Calculated properties

Crystal & Space group & System & Theory & V/N [Å³ per atom] & expt. \\
\hline
BaFCl & F-43m & - & PET-OMAD-S (machine-learned potential) & 26.5 & BaFCl (P4/nmm): volume = 23.56 Å³/atom (diffraction) \\
monoclinic WMo3S6Se2 & No. 6 & - & PBE+D3(BJ) & 18.0 & - \\
monoclinic Co2AgAl3 & No. 8 & at a pressure of 4.5 GPa & GGA-PBEsol & 12.8 & - \\
MgGePAs & R3m & - & PET-OMAD-S (machine-learned potential) & 23.6 & - \\
orthorhombic CoAuSn8 & No. 21 & -1% [100] uniaxial strain & GGA-PBEsol & 23.1 & - \\
cubic thallium lead iodide & No. 221 & at a pressure of 2 GPa & rVV10 & 45.6 & TlPbI3 (Cmcm) at ambient pressure: volume = 40.81 Å³/atom (diffraction) \\
cubic indium arsenide & No. 216 & at a pressure of 3 GPa & GGA-PBEsol & 26.8 & InAs (F-43m) at ambient pressure: volume = 27.79 Å³/atom (diffraction) \\
rhombohedral V4Fe3AgO12 & No. 148 & - & PBE+U & 10.5 & - \\